Calculated properties

ε-indium(II) selenide, free-standing 2D crystal, thickness of 3 layers by HSE06@PBE → electron affinity 4.42 eV; vs measured: InSe (layered, R3m): electron affinity = 4.45 eV (few layers)
Co₅Ni₂Ge₄ (P3m1) by AM05 → density of states within about 0.4 eV of the Fermi level 0.941 states/eV per atom, spin polarisation near the Fermi level -29.77 %, largest spin moment on one atom 1.349 μB
MgLaGa₂Al (I-4m2), neutral antisite Al on the Mg sublattice, 25-atom supercell, referenced to the pure elements by PET-OMAD-S (machine-learned potential) → defect formation energy 0.09 eV
Ta₂NbVS₁₀ (Pm) by DFT (LDA) (remark: doubtful: it includes the strain energy of another functional's geometry) → energy of mixing from Nb3VS10 and Ta3VS10 in the Pm structure -0.862 meV/atom
YPd₃Au₄ (C2/m) by r²SCAN+SOC → density of states within about 0.4 eV of the Fermi level 0.458 states/eV per atom
Ca₃AuIn₃Ge₂ (P31m), neutral B at an interstitial site, 27-atom supercell by rev-vdW-DF2 → density of states within about 0.4 eV of the Fermi level 0.332 states/eV per atom
NaInSe2 (R-3m) by PET-MAD-S 1.6 (machine-learned potential) → energy of formation -1.02 eV/atom
PtPd₈Sn₂, (001) thin film, thickness ≈ 12 Å, indices referred to the ordered cell, Au substituted for the outermost Pd by DFT-HSE06 → work function 4.69 eV
H₂MoO₃Cl₂ (Pmn2₁), substitutional Ta on the Mo site, sublattice concentration 1/4 by rev-vdW-DF2 → lattice constant a 9.083 Å, lattice constant b 3.868 Å, lattice constant c 6.946 Å, mean distance from the doped site to its 2 nearest neighbours 1.862 Å, change in volume per atom 0.207 %
Ga₇P₂Sb₅ (Cm), neutral Ga vacancy (site 7 of 7), 42-atom supercell, referenced to the pure elements by DFT-r2SCAN → defect formation energy 3.28 eV
Ag₈Ge, (100) thin film, around 9 angstroms thick, outermost silver swapped out for gold by DFT-PBEsol → theoretical band gap 0.00 eV
Mg₃Sn₅O₈ (Cmm2), free-standing 2D crystal, thickness of 2 layers by r²SCAN+rVV10 → theoretical smallest direct gap 1.436 eV
Pt₂Ni₃Sn₄ (P3m1), neutral antisite Ni on the Pt sublattice (8-fold site), 36-atom supercell by DFT-r2SCAN → density of states within about 0.4 eV of the Fermi level 0.438 states/eV per atom
Ni₂Sn₃, (0001) thin film, around 12 angstroms thick, outermost tin swapped out for indium by DFT-HSE06 → work function 3.82 eV
TiNb₂Mo₃ (101) (P4/mmm), d_slab = 12.0 Å by DFT-HSE06 → density of states within about 0.2 eV of the Fermi level 0.774 states/eV per atom
KMnTe₂ (100) (I-4m2), d_slab = 6.4 Å by TM (remark: doubtful: it includes the strain energy of another functional's geometry) → surface energy 0.51 J/m2